## CsCl-type PtSc
vdW-DF3-opt2 results
cell volume per atom: 17.6 Å³ per atom
experimental value: volume = 17.45 Å³/atom (diffraction)

## B2 cobalt aluminide
HSE results
cell volume per atom: 11.9 Å³ per atom

## yuanjiangite (SnAu)
PBE0 results
cell volume per atom: 23.1 Å³ per atom
experimental value: volume = 22.35 Å³/atom (diffraction)

## Rh2FeSn (I4/mmm)
BLYP results
cell volume per atom: 16.1 Å³ per atom

## tetragonal cesium superoxide
vdW-DF-cx results
cell volume per atom: 22.8 Å³ per atom
experimental value: volume = 24.55 Å³/atom (diffraction)

## orthorhombic Mg10Si3O18H4 (Pnn2)
vdW-DF3-opt2 results
cell volume per atom: 9.0 Å³ per atom
experimental value: volume = 8.94 Å³/atom (diffraction)

## monoclinic V2NaO4 (C2/c)
vdW-DF3-opt2 results
cell volume per atom: 11.2 Å³ per atom
experimental value: volume = 11.58 Å³/atom (293 K, diffraction)

## Cu2NiSn (Fm-3m)
optB86b-vdW results
cell volume per atom: 13.7 Å³ per atom
experimental value: volume = 13.26 Å³/atom (diffraction)

## stannite copper cadmium tin selenide (I-42m)
r²SCAN0 results
cell volume per atom: 24.4 Å³ per atom
experimental value: volume = 24.26 Å³/atom (diffraction)

## orthorhombic Sn2SrSe4 (Fdd2)
B3LYP results
remark: it relaxed far from the starting structure
cell volume per atom: 35.0 Å³ per atom
experimental value: volume = 28.99 Å³/atom (293 K, diffraction)

## cubic Laves phase ytterbium dialuminide
PBE+D3 results
cell volume per atom: 19.5 Å³ per atom

## Ruddlesden-Popper strontium orthotitanate (I4/mmm)
RPBE results
cell volume per atom: 14.3 Å³ per atom
experimental value: volume = 13.58 Å³/atom (diffraction)

## farringtonite Mg3(PO4)2 (P21/c)
LDA results
cell volume per atom: 11.8 Å³ per atom
experimental value: volume = 10.99 Å³/atom (diffraction)

## monoclinic In2Li2GeS6 (Cc)
r²SCAN results
cell volume per atom: 23.0 Å³ per atom
experimental value: volume = 22.29 Å³/atom (296 K, diffraction)

## monoclinic zirconium dioxide
revPBE+D3 results
cell volume per atom: 11.7 Å³ per atom
experimental value: volume = 11.70 Å³/atom (diffraction)

## scheelite-type barium molybdate (I41/a)
r²SCAN results
cell volume per atom: 16.8 Å³ per atom
experimental value: volume = 16.67 Å³/atom (298 K, diffraction)

## 1T-germanium diiodide
BEEF-vdW results
cell volume per atom: 40.5 Å³ per atom
experimental value: GeI2 (P-6m2): volume = 32.94 Å³/atom (diffraction)

## ZnIn2Te4 (I-4)
r²SCAN results
cell volume per atom: 34.3 Å³ per atom

## Nb4AlC3 (P63/mmc)
B3LYP results
cell volume per atom: 13.2 Å³ per atom

## MgCu2-type Fe2Zr
revTPSS results
cell volume per atom: 14.0 Å³ per atom
experimental value: volume = 14.83 Å³/atom (diffraction)

## cubic lanthana
MS2 results
cell volume per atom: 18.1 Å³ per atom
experimental value: volume = 18.62 Å³/atom (diffraction)

## hexagonal Cu2La (P6/mmm)
HSE results
cell volume per atom: 21.2 Å³ per atom
experimental value: volume = 20.76 Å³/atom (diffraction)

## CsCl-type thallium(I) bromide (Pm-3m)
MS2 results
cell volume per atom: 31.1 Å³ per atom
experimental value: volume = 31.52 Å³/atom (diffraction)

## orthorhombic Pd3Si (Pnma)
AM05 results
cell volume per atom: 14.1 Å³ per atom

## tetragonal dysprosium vanadate (DyVO4) (I41/amd)
r²SCAN, at 300 K with vibrations results
cell volume per atom: 13.3 Å³ per atom
experimental value: volume = 13.42 Å³/atom (diffraction)

## Hg3AsS4Br (P63mc)
GGA-PBEsol results
cell volume per atom: 24.7 Å³ per atom

## wurtzite-stannite copper cadmium germanium sulfide
GGA-PBEsol results
cell volume per atom: 19.4 Å³ per atom
experimental value: volume = 19.85 Å³/atom (diffraction)

## CdSb (Pbca)
vdW-DF3-opt2 results
cell volume per atom: 29.3 Å³ per atom
experimental value: volume = 28.46 Å³/atom (diffraction)

## dolomite (calcium magnesium carbonate)
SCAN results
cell volume per atom: 10.5 Å³ per atom
experimental value: volume = 10.71 Å³/atom (diffraction)

## orthorhombic strontium plumbate (Pnma)
MS2 results
cell volume per atom: 14.8 Å³ per atom
experimental value: volume = 14.54 Å³/atom (diffraction)

## alpha-SnSe (Pnma)
PET-OMATPES (a learned potential that was trained on r²SCAN), at its own relaxed structure and not DFT's results
cell volume per atom: 28.2 Å³ per atom
experimental value: SnSe (Fm-3m): volume = 27.27 Å³/atom (diffraction)

## orthorhombic Sr2V3O18Se5 (Pnma)
B3LYP results
cell volume per atom: 15.4 Å³ per atom
experimental value: volume = 14.57 Å³/atom (293 K, diffraction)